Computed values

r2SCAN run on LaAuSe₂ (Pnnm) finished: average volume per atom = 28.7 Å³/atom
WC run on BaMgBiF (P4/nmm) finished: formation enthalpy = -1.89 eV atom⁻¹
HISS run on Ba₂Sn₃O₈ (C2/m), (001)-plane biaxial strain: +0.75% finished: average volume per atom = 16.0 Å³/atom
HSE12s run on HfNiAs (P6₃/mmc) finished: lowest ω_opt(Γ) (< 0 if imaginary) = 99.57 1/cm
HSE06 run on TiAgZnSn (P4mm) finished: formation enthalpy = -0.07 eV atom⁻¹
PBEsol run on Mg₂Zn₅STe₆ (R3m) finished: average volume per atom = 28.0 Å³/atom
r2SCAN run on SrZn₂P₂ (P3̄m1), external pressure of 3 GPa finished: theoretical band gap = 1.05 eV [experimental value: SrZn2P2 (P-3m1) at ambient pressure: band gap = 1.7 eV (powder, diffuse reflectance)]
LDA run on Li₂TeF₆ (P3̄1m) finished: lowest ω_opt(Γ) (< 0 if imaginary) = 64.05 1/cm